First-principles data

- Al4Nb3 (I4/mmm): r²SCAN density of states within about 0.2 eV of the Fermi level 0.673 states/eV per atom
- Cr5Y3O12 (Ia-3d): DFT-LDA magnetic moment 0.75 μB/atom
- ZnSc2Sb4 (P-4m2), (001) in-plane biaxial strain of +0.8%: r²SCAN volume 24.5 Å³/atom
- Pb4Si3 (R3m): HSE calculated band gap 0.00 eV
- Al7Cu6Co (P2/m), (001) in-plane biaxial strain of +0.75%: GGA-PBEsol (remark: doubtful: the k-mesh, or the interpolation on it, may be too coarse) density of states within about 0.4 eV of the Fermi level 0.262 states/eV per atom
- V4N3 (I4/mmm): MS-B86bl formation energy -0.90 eV/atom
- Cr6Zr7 (R-3m): GGA-PBEsol density of states within about 0.4 eV of the Fermi level 1.167 states/eV per atom
- CsAgF3 (I4/mcm): DFT-LDA density of states within about 0.4 eV of the Fermi level 0.251 states/eV per atom
- SnMg2S4 (I-42m): GGA-PBEsol (remark: without LO-TO splitting) highest zone-center phonon 350 cm-1 [measured: SnMg2S4 (Pnma): highest zone-centre phonon 400 cm⁻¹ (Raman)]
- Pb2Ge3Se5 (R-3m): PET-MAD-S 1.6 (machine-learned potential) (remark: without LO-TO splitting) highest zone-center phonon 203 cm-1
- Sn6AgNi2 (C2/m), (001) in-plane biaxial strain of +1.5%: r²SCAN density of states within about 0.2 eV of the Fermi level 0.453 states/eV per atom, energy relative to the unstrained cell 1.738 meV/atom, mean in-plane stress, positive in tension 0.865 GPa
- lithium niobate-type ZnGeO3: GGA-PBEsol onset of strong absorption (10 per μm) 3.461 eV, reflectance at 589 nm 16.02 %, refractive index at 589 nm 2.334, extinction coefficient at 589 nm 0.025, refractive index at 193 nm 2.283, extinction coefficient at 193 nm 0.695
- Ba6MoWO12 (R-3), -1% biaxial strain in the (10-10) plane: r²SCAN (remark: doubtful) hole mass (harmonic mean over directions) 3.895 m_e
- WRu3CoSi5 (P4mm): r²SCAN formation energy -0.38 eV/atom
- LaAsO4 (I41/amd), -2% biaxial strain in the (001) plane: HSE06+BSE (remark: doubtful) binding energy of the lowest direct exciton 0.854 eV, refractive index at 589 nm with excitons 1.908
- Cu2AgScF8 (I-4): PBE0 magnetic moment 0.17 μB/atom
- CoTi3Cu4 (P4mm), +3.6% shear strain between [110] and [001]: SevenNet-l3i5 (machine-learned potential) energy relative to the unstrained cell 3.249 meV/atom, shear stress 2.184 GPa
- Li2AlH5 (P4/mmm): SevenNet-l3i5 (machine-learned potential) (remark: doubtful: the cell is unstable against strain in DFT) elastic constant C11 90.61 GPa, elastic constant C12 4.95 GPa, elastic constant C13 16.40 GPa, elastic constant C33 114.9 GPa, elastic constant C44 -32.51 GPa
- Hf2S2SeTe (Pm), Pm ordering, 40% unlike pairs: r2SCAN+rVV10 lattice constant a 6.310 Å, lattice constant b 3.645 Å, lattice constant c 6.941 Å, density 6.857 g/cm³, mean distance to the nearest neighbour 2.619 Å
- CO2 (P4_2/mnm): r²SCAN energy relative to the Cc structure 1034 meV/atom
- AlAg2BaSe4 (I-42m): PET-OMAD-S (machine-learned potential) volume 25.1 Å³/atom
- C26H12Br4FeO2S12 (C2/c), (001) in-plane biaxial strain of -1%: DFT-LDA magnetic moment 0.09 μB/atom
- Zn2SnHgTe4 (C2/m): MACE-MPA-0 (machine-learned potential) volume 27.4 Å³/atom
- C8H5FN4 (P-1), external pressure of 3 GPa: r2SCAN+D3(BJ) volume 8.6 Å³/atom
- P2Se3 (P-3m1): DFT-LDA (remark: without LO-TO splitting) highest zone-center phonon 373 cm-1
- As4GeS8 (F-43m), external pressure of 4.5 GPa: rSCAN median energy of the optical transitions 3.934 eV
- Al8Au (I4/mmm): MACE-MPA-0 (machine-learned potential) shear modulus (Hill average) 19.48 GPa, Young's modulus (Hill average) 54.34 GPa, elastic constant C11 111.7 GPa, elastic constant C12 77.54 GPa, elastic constant C13 69.35 GPa, elastic constant C33 119.3 GPa
- BiNi2SbAs2 (P2_1): PET-OMat-S (machine-learned potential) lowest optical phonon at the zone centre (negative if imaginary) 60.35 cm⁻¹
- LuPdSn2 (P4/nmm): GGA-PBEsol density of states within about 0.2 eV of the Fermi level 0.513 states/eV per atom
- RhFe3Hf4 (P4/mmm): GGA-PBEsol lowest optical phonon at the zone centre (negative if imaginary) 52.60 cm⁻¹
- Ga4Nb3Ti (Pmm2), (001) in-plane biaxial strain of +1%: GGA-PBEsol density of states within about 0.2 eV of the Fermi level 0.422 states/eV per atom, energy relative to the unstrained cell 3.089 meV/atom, mean in-plane stress, positive in tension 2.998 GPa
- PdTa3 (Cmmm): SCAN density of states within about 0.2 eV of the Fermi level 0.914 states/eV per atom, mean Fermi velocity 4.229 10⁵ m/s